Calculated properties

Crystal  Symmetry  Case  lab value  Functional  Remark  Result
Cu2CdSiS4  Pmn21  Sn substituting for S (site 2 of 3), 1 in 16  undoped Cu2CdSiS4 (Pmn21): band gap 2.52 eV (powder, UV/Vis/NIR diffuse reflectance)  DFT-HSE06  doubtful  theoretical widest gap near the Fermi level 0.761 eV
chalcopyrite-type ZnSnP2  -  Ti replacing Sn, substituted fraction x = 1/10  ZnSnP2 (chalcopyrite, I-42d): band gap 1.45 eV (300 K, direct, undoped)  HSE06+SOC  -  theoretical widest gap near the Fermi level 1.914 eV; theoretical gap between filled and empty levels 1.914 eV
Ga3AlP2As2  Cmm2  neutral P-on-Ga antisite (site 2 of 2), 32-atom cell  -  DFT-HSE06  -  theoretical widest gap near the Fermi level 0.596 eV; theoretical gap between filled and empty levels 0.495 eV
SrBi2ZrO6  R3  -  -  TASK  -  theoretical widest gap near the Fermi level 4.576 eV; theoretical gap between filled and empty levels 4.576 eV
trigonal ordered W0.25Mo0.75S0.25Se1.75  P3m1  -  -  rVV10  -  theoretical widest gap near the Fermi level 0.544 eV; theoretical gap between filled and empty levels 0.544 eV
monoclinic Al6 As1 N3 P2  Pm  neutral Al vacancy (site 6 of 6), 24-atom simulation cell  -  HLE17  -  theoretical widest gap near the Fermi level 0.455 eV; theoretical gap between filled and empty levels 0.000 eV
Ga5P4Sb  Cm  Sn substituting for Ga (site 3 of 5), 1 in 15  -  DFT (LDA)  -  theoretical widest gap near the Fermi level 0.635 eV; theoretical gap between filled and empty levels 0.000 eV
TiRuO3  P21/m  -  -  DFT-HSE06  -  theoretical widest gap near the Fermi level 1.967 eV; theoretical gap between filled and empty levels 1.967 eV
cubic Al1 Cl6 Cs2 Rb1  Fm-3m  K replacing Rb, substituted fraction x = 1/4  -  DFT-HSE06  -  theoretical widest gap near the Fermi level 5.990 eV; theoretical gap between filled and empty levels 5.990 eV
S  P212121  neutral S vacancy (site 1 of 4), 32-atom cell  undoped S (Fddd): band gap 2.6 eV (300 K)  HSE06+D3(BJ)  -  theoretical widest gap near the Fermi level 2.821 eV; theoretical gap between filled and empty levels 2.821 eV
Al4PAs3  I-42m  -  -  DFT-r2SCAN  -  theoretical widest gap near the Fermi level 1.716 eV; theoretical gap between filled and empty levels 1.716 eV
La2MoO6  I41/acd  Ge substituting for Mo, 1 in 4  La2MoO6 (I41/acd): optical gap 3.65 eV (at an unstated temperature, by reflection spectroscopy, on a powder)  DFT-PBEsol  -  theoretical widest gap near the Fermi level 2.391 eV; theoretical gap between filled and empty levels 0.000 eV
orthorhombic Pb5 S4 Se4 Sn3  Pmm2  -  -  DFT-HSE06  -  theoretical widest gap near the Fermi level 0.968 eV; theoretical gap between filled and empty levels 0.968 eV
ZnP2O4H4  Pmma  -  -  HSE03  -  theoretical widest gap near the Fermi level 5.524 eV; theoretical gap between filled and empty levels 5.524 eV
YGaAl2N4  Pm  Pb substituting for Ga, 1 in 4  -  DFT-HSE06  -  theoretical widest gap near the Fermi level 1.228 eV; theoretical gap between filled and empty levels 0.736 eV; net spin moment of the cell 1 μB; largest spin moment on one atom 0.204 μB
monoclinic Ge1 S7 Sb4  P2_1/m  Cl replacing S (site 6 of 7), substituted fraction x = 1/28  -  optB88-vdW  -  theoretical widest gap near the Fermi level 0.890 eV; theoretical gap between filled and empty levels 0.000 eV